compound  space group  system  functional  result  measured
c-BN  -  uniaxial strain ∥ [111]: +2.4%  HSE06 hybrid DFT  calculated direct gap Eg,dir 9.793 eV  BN (hexagonal (h-BN), P63/mmc): smallest direct gap = 6.45 eV (film, doped, 300 K, photocurrent excitation spectroscopy)
CdMgSSe4Zn3  Cm  -  HSE06 hybrid DFT  calculated Eg 2.5 eV  -
Mo3NbTa  R3m  -  r2SCAN meta-GGA  phonon-induced electrical resistivity parallel to the basal plane at 300 K 5.851 μΩ cm; 300 K lattice-scattering resistivity along c 7.114 μΩ cm; e-ph coupling constant 0.244; mean free path of electrons at 300 K 16.89 nm  -
Na3S3SeTa  Cm  -  DFT (PBEsol)  volume per atom 29 Å^3/atom  -